Task: estimate the r²SCAN+rVV10 result for Cu2Au2O3 in I41/amd.
Answer: atomic volume 13.1 Å³ per atom

Q: What does r²SCAN give for cubic hafnium carbide (Hf2C) in No. 227?
A: The atomic volume is 16.5 Å³ per atom.

Task: estimate the r²SCAN+rVV10 result for orthorhombic ScSbSe2 in No. 26 (treated as non-magnetic).
Answer: atomic volume 27.5 Å³ per atom

Q: What does r²SCAN give for R-niobium(V) oxide?
A: The atomic volume is 14.0 Å³ per atom.
Measurements on it find a volume of 14.64 Å³/atom (diffraction).

Task: estimate the r²SCAN+rVV10 result for VPt2Sb3 in R-3c.
Answer: atomic volume 20.7 Å³ per atom

Task: estimate the r²SCAN result for tetragonal Na2Zr2As2O in No. 139.
Answer: atomic volume 20.7 Å³ per atom

Q: What does r²SCAN+rVV10 give for In2GeSe4 in C2/m?
A: The atomic volume is 24.9 Å³ per atom.

Task: estimate the LAK result for rhombohedral potassium magnesium phosphide (K4MgP2) in No. 166.
Answer: atomic volume 36.0 Å³ per atom

Q: What does r²SCANh give for monoclinic strontium niobium oxide (Sr3Nb2O8) in No. 12 (treated as non-magnetic)?
A: The atomic volume is 15.7 Å³ per atom.

Q: What does r²SCAN give for monoclinic manganese iron cobalt boride (MnFe2CoB4) in No. 6?
A: The atomic volume is 8.1 Å³ per atom.

Task: estimate the r²SCAN+rVV10 result for monoclinic hafnium sulfide (Hf4S5) in No. 8.
Answer: atomic volume 18.3 Å³ per atom

Q: What does r²SCAN give for cubic trivanadium silicide in No. 225?
A: The atomic volume is 13.0 Å³ per atom.
Experiment gives V3Si (Pm-3n) a volume of 13.30 Å³/atom (diffraction).